First-principles data

With r²SCAN, we obtain for the trigonal Ti2Os (10-10) surface in P-3m1 a specific surface energy of 2.69 J/m². With r²SCAN, we obtain for monoclinic Ga12O17S in Cm a total magnetic moment per atom of 0.00 Bohr magnetons per atom. In experiments on InSe (phase not stated), the formation enthalpy is -28.2 kcal/mol (298 K, combustion calorimetry). Calculations on trigonal InSe in P-3m1 with vdW-DF3-opt2 yield an E_f of -0.48 eV/atom. With HSE06, we obtain for tetragonal ordered CdTe0.75S0.25 in I-42m a computed smallest direct band-gap energy Eg,dir of 1.50 eV and a computed energy gap including spin-orbit interaction of 1.27 eV. With HSE06, we obtain for monoclinic Sr2B2N3I in P21 a computed band-gap energy of 3.02 eV. With r²SCAN+rVV10, we obtain for monoclinic AgHfF7 in P21 an E_f of -2.71 eV/atom. With PBEsol, we obtain for Hf7N7Te3 in P-6m2 a bulk modulus B of 156 GPa. Calculations on cubic Ti6Sn2C in Fm-3m with r²SCAN yield a modulus of elasticity in shear of 56 GPa and a Young's modulus of 148 GPa. With r²SCAN, we obtain for orthorhombic Ba2Sc2O5 in Ima2 a volume per atom of 16.3 Å3/atom. Calculations on monoclinic Zr3Fe5Al in C2/m with r²SCAN yield an E_f of -0.25 eV/atom. With r²SCAN, we obtain for hexagonal Zr5Ga3 in P63/mcm a volume per atom of 20.4 Å3/atom. With r²SCAN, we obtain for the (01-12) surface of Ba4Cu3Te3 in P-3m1 a work function φ of 3.03 eV. Calculations on the orthorhombic BaTiN2 (010) surface in Cmce with r²SCAN (remark: on (010), next to Ba and N) yield a r²SCAN barrier height ΔE‡ for dissociating adsorbed H2 of 0.08 eV, an EFS(H2 dissociation, adjacent fragments, r²SCAN) of -0.39 eV and a r2SCAN transition-state energy for H2 dissociation of -0.04 eV. Calculations on the tetragonal Mg2CdP2 (001) surface in I-42d with r²SCAN yield a specific surface energy of 0.64 J/m². As measured, Na3As (P63/mmc) has a volume of 25.17 Å³/atom (diffraction). With r²SCAN+rVV10, we obtain for orthorhombic Na3As in Cmcm a volume per atom of 25.1 Å3/atom. Calculations on the trigonal Ba2CaH6 (10-12) surface in P-3m1 with r²SCAN+rVV10 yield a specific surface energy of 0.58 J/m². With r²SCAN, we obtain for orthorhombic HfZn16 in Cmcm a total magnetic moment per atom of 0.00 Bohr magnetons per atom. Calculations on the monoclinic W4Ni2Rh3Ir7 (10-1) surface in Pm (nonmagnetic calculation) with r²SCAN yield a specific surface energy of 3.02 J/m². Calculations on the (110) surface of KMg3Pd(AsO4)3 in C2/c with r²SCAN yield an ionization energy of 4.29 eV. Calculations on an As dopant on a Se site in tetragonal SiSe2 in I-42d with the study of a defect (r²SCAN, against HSE06's band edges) yield a mid-gap defect formation energy in the most favourable chemical-potential limit of 0.99 eV. With r²SCAN, without spin-orbit coupling, over all directions, we obtain for triclinic Cu3GaAl8O15 in P1 an electron band mass of 0.65 m_e. Calculations on GdYGaHf3N3 in C2/m with r²SCAN yield a total magnetic moment per atom of 0.00 Bohr magnetons per atom. With r²SCAN, we obtain for Ti3N2 in Immm an E_f of -1.67 eV/atom. With r²SCAN, we obtain for Zn3Sn3As2P4 in I-42d an electronic contribution to the dielectric constant from r2SCAN of 11.34. Calculations on Ta8C5 in P63mc with r²SCAN yield a volume per atom of 13.1 Å3/atom. Calculations on the monoclinic Pt3Ag2Au4 (001) surface in Cm (slab: large) with r²SCAN yield a r²SCAN ΔE_ads(O) of 1.41 eV, an OH adsorption energy (r2SCAN) of 0.60 eV and a difference in adsorption energy (O minus OH) at the r2SCAN level of 0.81 eV. Calculations on the (0001) surface of Hf3Zr2Hg2C2N2 in R-3m with PBEsol yield a work function φ of 4.46 eV. With r²SCAN+rVV10, we obtain for triclinic In31MoSe40S8 in P1 a modulus of elasticity in shear of 22 GPa and a Young's modulus of 57 GPa. Calculations on rhombohedral SrIrF6 in R-3 with r²SCAN+rVV10 yield a volume per atom of 15.1 Å3/atom. With r²SCAN+U, we obtain for triclinic LaBi11W4Te4O42 in P1 a total magnetic moment per atom of 0.00 Bohr magnetons per atom. Calculations on orthorhombic ThTiN2 in Pnma with r²SCAN yield a volume per atom of 13.3 Å3/atom. With r²SCAN, we obtain for the rhombohedral NpHfC2 (10-14) surface in R-3m a specific surface energy of 1.51 J/m².